Calculated properties

Crystal	Symmetry	Case	Method	Remark	Result	measured
CaCd2Sb2	P-3m1, trigonal	-	r²SCAN	-	shear modulus (VRH average) 21.96 GPa; aggregate Young's modulus Y (VRH) 56.62 GPa; second-order elastic constant C11 86.34 GPa; second-order elastic constant C12 32.71 GPa; second-order elastic constant C13 23.87 GPa	-
HfTiC2	Cmmm	-	PBE	-	electronic DOS in a window of about ±0.2 eV centered on the Fermi energy 0.259 states/eV per atom	-
Mg2YTaO6	P4/mmm, tetragonal	-	r²SCAN	-	D_calc 4.963 g/cc; nearest-neighbor distance averaged over all atoms 2.127 Å; a-axis lattice constant 4.104 Å; cell length c 8.233 Å; ⟨dNN⟩ (Y site, 6-fold coordination) 2.096 Å	-
SnPt2ReS8	Cm	-	LDA	-	electronic DOS in a window of about ±0.4 eV centered on the Fermi energy 0.357 states/eV per atom; spin polarization around the Fermi energy 5.57 %; largest on-site spin moment 0.386 μ_B	-
Co3Ni2Pd	P-3m1	-	PBE	-	volume per atom 11.8 Å³/atom	-
Bi3Sb5	R3m	+2.25% shear strain between [0001] and [11-20]	PBE	-	nearest-neighbor distance averaged over all atoms 2.981 Å; d_min(Bi–first shell) 3.014 Å; longest Bi–X distance (X = first-shell neighbor) 3.044 Å	-
AuAlSSe	R3m	-	PBE+D3(BJ)	doubtful	⟨dNN⟩ (Al site, 7-fold coordination) 2.868 Å	-
HfSiO4 (hafnium silicate)	Cmmm, orthorhombic	external pressure of 6 GPa	PBE	-	volume per atom 10.2 Å³/atom	HfSiO4 (I41/amd) at ambient pressure: volume 10.73 Å³/atom (diffraction)
CuIn2	Amm2, orthorhombic	external pressure of 2 GPa	PBEsol	-	electronic DOS in a window of about ±0.2 eV centered on the Fermi energy 0.380 states/eV per atom	-
cubic STO	-	-	PET-OMAD-S+D3(BJ) (machine-learned potential)	without LO-TO splitting	highest Γ-point phonon frequency 543 1/cm	highest zone-centre phonon 546 cm⁻¹ (cubic perovskite, earlier experimental reports)
γ-silicon nitride	-	-	AM05	-	volume per atom 8.3 Å³/atom	Si3N4 (P63/m): volume 10.40 Å³/atom (295 K, diffraction)
rutile germania	P42/mnm, tetragonal	external pressure of 12 GPa	PBEsol	-	calculated smallest valence-to-conduction band gap at the same k-point 2.151 eV	GeO2 (rutile, P42/mnm) at ambient pressure: band gap 4.6 eV
YInF6	P4/mmm, tetragonal	ε_biax = +1.5% in the (110) plane	r²SCAN+SOC	-	strain energy 3.410 meV per atom; direction-averaged in-plane stress σip (positive for tension) 1.877 GPa	-
BaSr2Mn3O9	P-3m1, trigonal	-	PET-OMat-S (machine-learned potential)	not the ground state	shear modulus (VRH average) 81.59 GPa; aggregate Young's modulus Y (VRH) 197.5 GPa; second-order elastic constant C11 230.9 GPa; second-order elastic constant C12 60.28 GPa; second-order elastic constant C13 50.65 GPa; second-order elastic constant C33 237.5 GPa	-
Mg6ZnO7	R-3m	+1.6% uniaxial strain along [0001]	rigid-ion Morse (force field)	-	volume per atom 9.5 Å³/atom	-
Ba2FeMoO6	P4/mmm	P4/mmm order with 33% unlike pairs	PBEsol	-	electronic DOS in a window of about ±0.4 eV centered on the Fermi energy 0.311 states/eV per atom; spin polarization around the Fermi energy -23.23 %; largest on-site spin moment 3.331 μ_B; energy relative to the Fm-3m ordering 36.41 meV per atom	Ba2FeMoO6 (Fm-3m): ordered moment 4.1 μB (for Fe, 10 K, neutron powder diffraction)